First-principles data

[revPBE] NiSiTi2 (I-4m2): D(E) averaged from about 0.2 eV below to about 0.2 eV above EF = 0.955 states/eV per atom, Fermi-surface average of vF = 2.144 10⁵ m/s
[DFT (PBEsol)] RuNbO4 (Cmmm): mass density = 6.471 g cm⁻³, average nearest-neighbor distance = 1.997 Å, unit-cell parameter a = 6.497 Å, b lattice parameter = 6.595 Å, unit cell dimension c = 3.090 Å, avg. NN distance at the Ru site (6 neighbors) = 1.997 Å
[hybrid DFT (HSE06)] HfMoO5 (Cm), Cm order with 71% unlike pairs: computed band gap = 3.01 eV
[DFT (LDA)] RuIrGeSi (P4mm), +0.5% biaxial strain in the (001) plane: D(E) averaged from about 0.2 eV below to about 0.2 eV above EF = 0.512 states/eV per atom, Fermi-surface average of vF = 4.610 10⁵ m/s
[PET-MAD-S 1.6 (machine-learned potential)] F6NaTiTl (F-43m): formation enthalpy = -3.25 eV per atom
[HSEsol] Al3As6B2Ga (Cm), (001) biaxial strain, ε∥ = -1.5%, ε⊥ = 0: computed minimum vertical band gap = 1.022 eV
[DFT (PBE)] ordered MgS0.5Te0.5 (R-3m): mass density = 3.916 g cm⁻³, average nearest-neighbor distance = 2.759 Å, unit-cell parameter a = 3.963 Å, unit cell dimension c = 19.48 Å, avg. NN distance at the Mg site (6 neighbors) = 2.809 Å
[DFT (PBEsol)] ordered Ge0.875Si0.125 (P3m1): unit-cell parameter a = 3.987 Å, unit cell dimension c = 13.09 Å, mass density = 4.941 g cm⁻³, average nearest-neighbor distance = 2.441 Å
[DFT (PBEsol)] In2NP (P3m1): average volume per atom = 20.1 Å³ per atom
[PET-OMat-S (machine-learned potential)] Al2GaNP2 (Imm2): shear modulus (VRH average) = 57.18 GPa, Young's modulus (Voigt–Reuss–Hill average) = 144.0 GPa
[DFT (PBEsol)] ordered EuCd0.5Zn0.5 (P4/mmm), pressure: 1 GPa: volume change = -2.292 %
[DFT (r2SCAN)] ordered In0.5Ga0.5 (Pm-3m): computed band gap = 0.00 eV
[rev-vdW-DF2] ordered Sn0.5Ge0.5Se, free-standing 2D crystal, +3.6% equibiaxial in-plane strain: electron affinity (EA) = 4.08 eV
[RPBE] Ag2CoO2 (R-3m): magnetic moment per atom = 0.04 μB per atom
[MS2] AgAu3Sn4 (Pmma): D(E) averaged from about 0.4 eV below to about 0.4 eV above EF = 0.364 states/eV per atom
[DFT (PBE)] cubic Laves phase lanthanum dialuminide (Fd-3m): average volume per atom = 22.6 Å³ per atom
[DFT (PBEsol)] GeHfRh (P-62m), +3% equibiaxial strain in (10-10): average volume per atom = 16.5 Å³ per atom
[B3LYP+D3(BJ)-ATM] ordered Ga0.75Al0.25N (R-3m), in the Sc3AlN4 lattice: computed band gap = 1.69 eV [experiment: Ga0.75Al0.25N (alloy, P63mc): band gap 3.95 eV (film, 106 nm, 300 K, spectroscopic ellipsometry)]
[DFT (PBE)] Cu2Ag5In3 (Pm), at 1.5 GPa: longest Cu–X distance (X = first-shell neighbor) = 3.087 Å, volume change = -2.218 %
[DFT (PBEsol)] N4NbTaV2 (Pmm2), +2% equibiaxial strain in (001): D(E) averaged from about 0.2 eV below to about 0.2 eV above EF = 0.106 states/eV per atom, elastic strain energy = 17.95 meV per atom, avg. in-plane stress (+ = tension) = 14.84 GPa
[GFN1-xTB (tight binding)] Al7As5P2 (R3m) (remark: without LO-TO splitting): ω_max(Γ) = 429 1/cm
[DFT (r2SCAN)] rock-salt scandium nitride (Fm-3m): bulk modulus B = 213 GPa [experiment: bulk modulus 221 GPa (powder, synchrotron XRD in a diamond anvil cell to 53.9 GPa)]
[DFT (PBE)] C2In2Ti3Zr3 (P4mm): average volume per atom = 17.3 Å³ per atom
[PET-MAD-S 1.6 (machine-learned potential)] CuHfN2Na (P-4m2) (remark: without LO-TO splitting): ω_max(Γ) = 530 1/cm
[DFT (PBEsol)] NbO10Sb2Ta (Pm), -0.75% equibiaxial strain in (100): hole effective mass mh* harmonically averaged over directions = 1.871 m₀, elastic strain energy = 2.104 meV per atom, avg. in-plane stress (+ = tension) = -2.976 GPa
[PET-OMat-S (machine-learned potential)] MgFeO2 (Pmmm) (remark: doubtful: this method may have relaxed the cell to another structure than the given one): highest Γ-point phonon frequency of the simulation cell = 524.9 1/cm
[DFT (PBEsol)] Ni5Pd2 (C2/m), ferromagnetic: average volume per atom = 11.7 Å³ per atom
[DFT (LDA)] CoGeNiSi (Pmn2_1): average volume per atom = 11.9 Å³ per atom
[PET-OMat-S (machine-learned potential)] HfN3Zr2 (P-3m1): shear modulus (VRH average) = 141.1 GPa, Young's modulus (Voigt–Reuss–Hill average) = 352.5 GPa, C11 = 447.8 GPa, C12 = 140.4 GPa, C13 = 112.7 GPa, C33 = 479.1 GPa
[DFT (PBE)] ordered ZnS0.8Se0.2 (R3m): average volume per atom = 20.8 Å³ per atom
[r2SCAN+D3(BJ)] Ga2TeSe, sheet (remark: doubtful: it includes the strain energy of another functional's geometry): formation enthalpy = -0.48 eV per atom
[DFT (LDA)] Ca3Ga (Fm-3m), at 4 GPa: D(E) averaged from about 0.2 eV below to about 0.2 eV above EF = 0.732 states/eV per atom, Fermi-surface average of vF = 3.498 10⁵ m/s